| Formula | Symmetry | Method | Remark | Calculated band gap [eV] | measured |
|---|---|---|---|---|---|
| Sc₂Zr₄O₈Se₂S | P3m1 | DFT-HSE06 | - | 2.14 | - |
| Li₃HTeO₅ | P1̄ | DFT-HSE06 | - | 4.66 | - |
| Bi3SbTe6 | C2/m | r²SCAN+rVV10 | - | 0.59 | - |
| Sc2Zr2O7 | Amm2 | DFT-HSE06 | - | 4.82 | - |
| Pr₈Ru₄O₁₉ | P4̄ | DFT-HSE06 | 4f levels left out | 1.62 | - |
| AgZrO₃ | P2₁ | DFT-r2SCAN | - | 0.23 | - |
| indium | Cmcm | DFT-r2SCAN | - | 0.00 | In (I4/mmm): band gap 0 eV (a metal, no gap) |
| magnesium metasilicate | C2/m | DFT-HSE06 | - | 6.57 | MgSiO3 (enstatite, Pbca): band gap 8.8 eV (300 K, normal-incidence specular reflectance) |
| SrAg2O2 | I41/amd | DFT-HSE06 | - | 2.67 | - |
| metaboric acid | P2₁2₁2₁ | DFT-HSE06 | - | 9.19 | - |
| SiB₂O₅ | I4₁/a | DFT-HSE06 | - | 7.83 | - |
| aluminium oxide | Amm2 | DD-r²SCANH | - | 8.22 | Al2O3 (α, R-3c): band gap 8.7 eV (single crystal) |
| Ba4Be4Si19 | I-43m | DFT-r2SCAN | - | 0.69 | - |
| BiGaO₃ | Cm | DFT-HSE06 | - | 3.34 | - |
| Co₂FeAl | Fm3̄m | DFT-PBEsol | - | 0.00 | - |
| LiTlS₂ | P3̄m1 | HSE06 with spin-orbit coupling | - | 1.52 | - |